InGaN2 [Pmn21], (100) surface, 5.1 Å film | HSE06@PBE | theoretical smallest valence-to-conduction band gap at the same k-point: 1.504 eV [measured: In0.5Ga0.5N (alloy, wurtzite, P63mc): band gap = 1.75 eV (film, 295 K, optical absorption)]
ZB GaAs(110), 18.4 Å thick film | DFT-PBE | theoretical smallest valence-to-conduction band gap at the same k-point: 0.657 eV [measured: bulk GaAs (F-43m): band gap = 1.43 eV (bulk)]